* Pd9NiAg2 [P4/mmm], -1% biaxial strain in the (001) plane: EAM (force field) volume 15 Å³ per atom
* WCoRu3 [Cm], +1% uniaxial strain along [001]: GGA-PBEsol volume 13 Å³ per atom
* PdNi2B [Cmcm]: GGA-PBEsol volume 10 Å³ per atom
* C4H3As3 [Pc]: rVV10 volume 16 Å³ per atom
* U4ReOsAl6 [P-3m1], +3% uniaxial strain along [0001]: r²SCAN (remark: doubtful) volume 19 Å³ per atom
* LuSc2ZnN [P4/mmm]: PBEsol+U+D3(BJ) volume 17 Å³ per atom
* Na2TlNbO4 [I-42m]: SevenNet-l3i5 (machine-learned potential) volume 18 Å³ per atom
* SrCu2O2 [I41/amd], +1.5% biaxial strain in the (100) plane: GGA-PBEsol volume 14 Å³ per atom
* CsTlTaCl6 [P3m1], -1.5% biaxial strain in the (0001) plane: MACE-MPA-0 (machine-learned potential) (remark: doubtful: it relaxed to a cell whose proportions differ from the given one's by over 8%) volume 33 Å³ per atom
* tungsten(VI) oxide [R-3c]: GGA-PBEsol volume 13 Å³ per atom [expt.: WO3 (P21/c): volume 13.22 Å³/atom (diffraction)]
* PbCdZnSe3 [P3m1]: HSE volume 30 Å³ per atom
* gamma-tellurium dioxide, -2% uniaxial strain along [001]: HSE volume 16 Å³ per atom [expt.: unstrained TeO2 (P212121): volume 15.23 Å³/atom (diffraction)]
* K2MgCl2I2 [I4/mmm], at 1.5 GPa: WC volume 29 Å³ per atom
* Cu4In4Se7S [Imm2]: SG4 volume 24 Å³ per atom
* CdZn2O3 [P3m1]: GGA-PBEsol volume 13 Å³ per atom
* RbZnAuTe2 [Cmme], +1.2% biaxial strain in the (010) plane: GGA-PBEsol volume 33 Å³ per atom